Calculated properties

chromium orthovanadate (CrVO4) (Cmmm), -3% uniaxial strain parallel to [001] by DFT-PBE -> DOS within ~0.2 eV of EF 0.380 states/eV per atom, spin polarization near the Fermi level 90.00 %, max. atomic spin moment ms 2.279 Bohr magnetons, strain energy Es 10.59 meV/atom, uniaxial tensile stress (negative in compression) -11.24 GPa; vs experimental value: unstrained CrVO4 (Cmcm): ordered moment 2.1 μB (for Cr, 4.2 K)
Pd5IrGeSi2 (Amm2), -1.5% isotropic strain within the (010) plane by DFT-r2SCAN -> computed band gap Eg 0.00 eV
L12 PdPt3 by RPBE (remark: without LO-TO splitting) -> highest-frequency Γ mode without LO–TO splitting 198 1/cm
barium tungstate (BaWO4) (I4_1/a), at 6 GPa by DFT-r2SCAN (remark: doubtful) -> orientationally averaged effective hole mass (harmonic average) 2.684 m₀
ordered Zn0.5Hg0.5Te (R3m), -2% isotropic strain within the (0001) plane by DFT (LDA) -> volume per atom 29.8 Å3/atom
Ba2Pd4PAs3 (P4mm), +1% isotropic strain within the (110) plane by DFT-PBE -> lattice parameter a 4.371 Å, lattice parameter c 11.81 Å, theoretical density 7.037 g/cm³, average nearest-neighbor distance ⟨dNN⟩ 2.707 Å, shortest P–neighbor distance in the first coordination shell 2.449 Å, maximum first-shell bond length around phosphorus 2.537 Å
CoRhAl (P3m1) by PW91 (remark: doubtful: it includes the strain energy of another functional's geometry) -> formation energy -0.25 eV atom⁻¹
PbPdCo2O4 (P2/m), +0.75% uniaxial strain along [010] by DFT-PBEsol -> computed band gap Eg 0.00 eV
KBiZr2O6 (Pmm2) by DFT-r2SCAN (remark: doubtful) -> orientationally averaged effective hole mass (harmonic average) 1.841 m₀
K2GeF6 (P-3m1) by DFT-r2SCAN -> volume per atom 14.0 Å3/atom; vs experimental value: volume 14.13 Å³/atom (diffraction)
ordered W0.5Mo0.5N (P3m1), +3% isotropic strain within the (0001) plane by rSCAN -> DOS within ~0.4 eV of EF 0.390 states/eV per atom
TiSSe, 2D sheet by DFT-PBE -> DOS within ~0.2 eV of EF 0.227 states/eV per atom, mean 2D Young's modulus 62.58 N/m
ordered Cd0.5Zn0.5Te (P-4m2) by PBE+D4+SOC -> computed band gap Eg 0.61 eV
MgZn2O3 (Imm2), -1.2% uniaxial strain along [001] by vdW-DF2 -> strain energy Es 0.391 meV/atom, uniaxial tensile stress (negative in compression) -0.694 GPa
natrite (soda ash), +2% isotropic strain within the (010) plane by DFT-PBE -> lowest zone-center optical phonon frequency (negative if imaginary) -90.19 1/cm, ε∞ (isotropic average) 2.304, directionally averaged long-wavelength refractive index 1.518; vs experimental value: unstrained Na2CO3 (C2/m): refractive index 1.535 (powder)
Mn6TeSe5 (R32) by DFT-PBEsol -> magnetic moment per atom 0.00 μB/atom
Co2Pd2Fe (R3m) by revTPSS -> magnetic moment per atom 1.37 μB/atom
ThPb2 (P4/nmm) by DFT-r2SCAN -> DOS within ~0.2 eV of EF 0.611 states/eV per atom, shear modulus (VRH average) 15.92 GPa, VRH Young's modulus 44.13 GPa, stiffness matrix element C11 103.4 GPa, stiffness matrix element C12 72.92 GPa, stiffness matrix element C13 32.89 GPa
1T-TaSe2 (P-3m1) by rev-vdW-DF2 -> theoretical density 8.587 g/cm³, average nearest-neighbor distance ⟨dNN⟩ 2.606 Å, lattice parameter a 3.469 Å, lattice parameter c 6.287 Å, mean distance between the tantalum site and the 6 closest atoms 2.606 Å; vs experimental value: density 8.569 g/cm³ (1T), a = 3.475, c = 6.278 Å (powder XRD)
beta-mercuric sulfide (F-43m) by DFT-PBEsol -> volume per atom 25.5 Å3/atom; vs experimental value: volume 25.05 Å³/atom (diffraction)
antiperovskite tetracobalt nitride by PET-OMat-S (machine-learned potential) (remark: without LO-TO splitting) -> highest-frequency Γ mode without LO–TO splitting 626 1/cm
ordered Si0.5Ge0.5 (P6_3/mmc) by DFT-PBEsol -> theoretical density 4.755 g/cm³, average nearest-neighbor distance ⟨dNN⟩ 2.601 Å, lattice parameter a 3.713 Å, lattice parameter c 5.893 Å, minimum distance from Si to any other atom 2.601 Å
ZnCdSSe (Pm), -1% uniaxial strain along [010] by DFT-r2SCAN -> lattice parameter a 7.132 Å, cell length b 4.012 Å, lattice parameter c 7.140 Å, theoretical density 5.022 g/cm³, average nearest-neighbor distance ⟨dNN⟩ 2.428 Å, shortest Cd–neighbor distance in the first coordination shell 2.532 Å
Mn2FeCo9 (P4/mmm) by SevenNet-0 (machine-learned potential) -> formation energy 0.00 eV atom⁻¹
BaBrI (P3m1) by LAK -> computed band gap Eg 4.15 eV; vs experimental value: BaBrI (Pnma): band gap 5.58 eV (measured exciton peak)
4H-silicon carbide (P6_3mc), +1% isotropic strain within the (0001) plane by DFT-PBEsol -> lowest zone-center optical phonon frequency (negative if imaginary) 188.7 1/cm, ε∞ (isotropic average) 7.253; vs experimental value: unstrained SiC (4-layer polytype, P63mc): electronic permittivity 6.78 (along c, fit to measured refractive indices)
In2AuCl3 (P-3m1) by DFT-PBEsol -> electron effective mass m* 0.30 m₀
cubic perovskite PTO by LDA+U -> computed Eg (direct) 1.885 eV
CSi9 (I-4m2) by LAK -> computed band gap Eg 0.25 eV
Mo2PtNiSi4 (Pm) by revPBE -> DOS within ~0.2 eV of EF 0.319 states/eV per atom
rock salt sodium fluoride, +2% strain along [110], no Poisson relaxation by vdW-DF-cx (remark: without LO-TO splitting) -> highest-frequency Γ mode without LO–TO splitting 245 1/cm; vs experimental value: unstrained NaF (Fm-3m): highest zone-centre phonon 250.5 cm⁻¹
SnCd3Se3Te (Pmmm) by rev-vdW-DF2 -> theoretical density 6.681 g/cm³, average nearest-neighbor distance ⟨dNN⟩ 2.827 Å, lattice parameter a 4.183 Å, cell length b 4.219 Å, lattice parameter c 11.56 Å, mean distance between the cadmium site and the 3 closest atoms 2.886 Å